Crystal  Space group  System  Theory  Remark  top zone-centre optical mode [cm⁻¹]  experimental value
HgCaOSe  P3m1  -  MACE-MPA-0 (machine-learned potential)  without LO-TO splitting  370  -
CsLiTaNbO6  R3m, #160  -  SevenNet-l3i5+D3(BJ) (machine-learned potential)  without LO-TO splitting  865  -
hexagonal Na3Sb  -  cell parameters taken from Na3Bi  PET-OMat-S (machine-learned potential)  without LO-TO splitting  176  -
YCd3Si2  P6/mmm, #191  -  PET-OMat-S (machine-learned potential)  without LO-TO splitting  263  -
Sc2AlN3  P-3m1, #164  +3% uniaxial strain parallel to [1-100]  DFT (PBEsol)  without LO-TO splitting  688  -
In2BiSbTe4  C2/m, #12  -  DFT (PBEsol)  without LO-TO splitting  123  -
Ni4GeSi3  Pm, #6  -  PET-OMat-S (machine-learned potential)  without LO-TO splitting  391  -
NbS2  -  2D form, biaxially strained in plane by +1%  DFT (PBEsol)  without LO-TO splitting  380  -
wurtzite GaN  -  -2% equibiaxial strain in (0001)  DFT (PBEsol)  without LO-TO splitting  696  unstrained GaN (P63mc): highest zone-centre phonon 692 cm⁻¹ (300 K, inelastic x-ray scattering)
Sr2NbSnO6  P4/mmm, #123  -  MACE-MPA-0 (machine-learned potential)  without LO-TO splitting  596  -
AsPTe3  C2/m, #12  -  optB88-vdW  without LO-TO splitting  263  -
ZnSnN2  P3m1, #156  -  DFT (PBE)  without LO-TO splitting  598  -